SnSi2 (Imm2); PBE; average volume per atom: 25.1 Å³ per atom
Ba2MnFeO6 (P4/mmm), -2.4% [100] uniaxial strain; PET-OMat-S (machine-learned potential); average volume per atom: 12.9 Å³ per atom
CoPt3Ni2Cu6 (Pmm2), +1.2% biaxial strain parallel to (100); EAM (force field); average volume per atom: 11.9 Å³ per atom
Ga3PAs2 (Cc), +2.25% biaxial strain parallel to (010); PBEsol; average volume per atom: 22.5 Å³ per atom
CaSrSn2O6 (I-42m); MACE-MPA-0 (machine-learned potential); average volume per atom: 13.3 Å³ per atom
TaWMoN3 (R3), -1.5% biaxial strain parallel to (0001); r²SCAN; average volume per atom: 10.1 Å³ per atom
rock-salt boron monoarsenide; r²SCAN; average volume per atom: 12.2 Å³ per atom [measured: BAs (F-43m): volume = 13.63 Å³/atom (diffraction)]
Cs4FeO3 (P-1); PBE+U; average volume per atom: 28.2 Å³ per atom
CdZnTe2 (P-4m2); PBE; average volume per atom: 32.8 Å³ per atom
HfTiS4 (Pc); MACE-MPA-0 (machine-learned potential); average volume per atom: 18.6 Å³ per atom
HfRuB (P-62m); MACE-MPA-0 (machine-learned potential); average volume per atom: 13.2 Å³ per atom
GaAlNSb (P3m1); r²SCAN; average volume per atom: 19.1 Å³ per atom